Calculated properties

[r²SCAN+U] monoclinic Fe₃KO₅ (C2/m): formation energy = -1.7 eV/atom
[r²SCAN+rVV10] trigonal TiRb₂I₆ (P-3m1): formation energy = -1.2 eV/atom
[r2SCAN] Sc7Pt3 (P63mc): density = 6.91 g/cm³, energy above competing phases = 69 meV/atom, cohesive energy = 5.40 eV/atom, states at Fermi level = 1.22 per eV per atom
[r2SCAN] hexagonal Os₃Th₇ (P6₃mc): shear modulus = 27 GPa, Young's modulus = 72 GPa
[r2SCAN] cubic GaOsW₆ (Pm-3): magnetic moment = 0.0 μB/atom
[r²SCAN+U] tetragonal SnFeO₂F₂ (I4₁md): computed least direct gap = 1.42 eV
[constrained RPA (on r²SCAN's bands without spin)] monoclinic AgLi₂O₂ (C2/m), bands: r2scan: repulsion U in the frontier d bands by constrained RPA = 2.8 eV, ratio U/W of the frontier d bands by constrained RPA = 2.56, ratio of the cost of moving an electron between two ions to its orbitals' spread by hopping = 3.23
[LDA] V2Pt3 (I4/mmm): density = 16.63 g/cm³, states at Fermi level = 0.65 per eV per atom
[r2SCAN] tetragonal Pt₂MgO₄ (I4₁): magnetic moment = 0.0 μB/atom
[r²SCAN+U] Ba2CoMoO6 (Fm-3m): magnetic moment = 0.0 μB/atom
[r2SCAN] YbVO4 (I41/amd): computed band gap = 0.9 eV [experiment: band gap = 3.79 eV (optical absorption)]
[r²SCAN+U] orthorhombic BiSrO₂Cl (Cmcm): formation energy = -2.3 eV/atom
[r²SCAN+U] CeCu3Ru4O12 (Im-3): bulk modulus = 233 GPa
[r2SCAN] cubic barium disilicide: density = 4.21 g/cm³, energy above competing phases = 22 meV/atom [experiment: BaSi2 (orthorhombic BaSi2 type, Pnma): density = 3.54 g/cm³]
[r2SCAN] Li2NpSe3 (Cmmm): magnetic moment = 0.0 μB/atom
[r²SCAN+rVV10] tetragonal BeMgI₄ (P-42c): magnetic moment = 0.0 μB/atom
[an optimally tuned hybrid (PBE-based, with a spin-orbit correction)] hexagonal caesium tetrafluoroborate (P6₃mc): computed excess of the least direct gap over the band gap, by the optimally tuned hybrid = 0.00 eV
[r2SCAN] tetragonal Bi₂ZnBa (I4/mmm): magnetic moment = 0.0 μB/atom
[PBE] monoclinic Hf₂O₂SeS (P2₁): density = 8.61 g/cm³, energy above competing phases = 43 meV/atom, cohesive energy = 6.54 eV/atom
[PBE] double perovskite TaScBa₂O₆: volume = 14 Å³/atom
[r²SCAN+rVV10] NaMgSb (P4/nmm): volume = 27 Å³/atom [experiment: volume = 27.57 Å³/atom (diffraction)]
[r²SCAN+rVV10] rock-salt RbI (Fm-3m): shear modulus = 6 GPa, Young's modulus = 15 GPa [experiment: shear modulus = 5.02 GPa (rock salt, 300 K, Hill average of measured single-crystal constants, ultrasonic pulse), Young's modulus = 13 GPa (polycrystal, 298 K)]
[r2SCAN] hexagonal GaPdHf (P-62m): magnetic moment = 0.0 μB/atom
[r²SCAN+U] KCoCl3 (R-3c): density = 2.93 g/cm³, energy above competing phases = 27 meV/atom